- AlInN2 (No. 156): DFT (PBEsol) formation energy -0.66 eV per atom
- LiMgGa2Ge2 (No. 156): DFT (PBEsol) formation energy -0.16 eV per atom
- TaMo3N2 (No. 12): r2SCAN+rVV10 formation energy -0.57 eV per atom
- Ba3Zr2HfO9 (No. 164): PW91 (remark: doubtful: it includes the strain energy of another functional's geometry) formation energy -3.57 eV per atom
- HgSnNAs (No. 156): DFT-LDA formation energy 0.38 eV per atom
- KScSn2O6 (No. 25): DFT (PBEsol) formation energy -2.08 eV per atom
- InNbCS (No. 160): DFT (PBEsol) formation energy -0.19 eV per atom
- Pb2OS (No. 115): rev-vdW-DF2 formation energy -0.61 eV per atom
- LiPdSi2 (No. 63): DFT (PBEsol) (remark: doubtful: it includes the strain energy of another functional's geometry) formation energy -0.34 eV per atom
- PdAuSn4Sb4 (No. 21): DFT (PBEsol) formation energy -0.11 eV per atom
- Cd2MnZnTe4 (No. 8): SevenNet-0+D3(BJ) (machine-learned potential) formation energy -0.29 eV per atom
- Ca3TiCAs2 (No. 187): DFT (PBEsol) formation energy -0.39 eV per atom
- CsPbCl3 (I4/mcm): PET-OMat-S (machine-learned potential) formation energy -1.71 eV per atom
- Pt4Pd (No. 166): DFT (PBE) formation energy -0.02 eV per atom
- Ta2Ti2Si3Ge (No. 6): DFT (PBE) (remark: doubtful: it includes the strain energy of another functional's geometry) formation energy -0.35 eV per atom
- V2MoN3 (No. 71): PET-OMat-S (machine-learned potential) formation energy -0.75 eV per atom
- CoFe (R-3m): DFT (PBE) (remark: doubtful: it includes the strain energy of another functional's geometry) formation energy 0.10 eV per atom
- InScN2 (No. 156): DFT (PBE) formation energy -0.76 eV per atom
- LaScAl2O6 (No. 123): DFT (PBE) formation energy -3.03 eV per atom
- D03-ordered Fe3Al: DFT (PBEsol) (remark: doubtful: it includes the strain energy of another functional's geometry) formation energy -0.19 eV per atom [lab value: formation enthalpy = -78 kJ/mol (assessed experimental data)]
- corundum (Al2O3): RPBE (remark: doubtful: it includes the strain energy of another functional's geometry) formation energy -2.73 eV per atom [lab value: formation enthalpy = -1675 kJ/mol (298.15 K)]
- TaRe (No. 129): DFT (PBE) formation energy -0.16 eV per atom
- Hg2BiBr (No. 156): DFT (PBE) formation energy -0.11 eV per atom
- LuYNi4Si4 (No. 12): DFT (r2SCAN) (remark: doubtful: it includes the strain energy of another functional's geometry) formation energy -0.87 eV per atom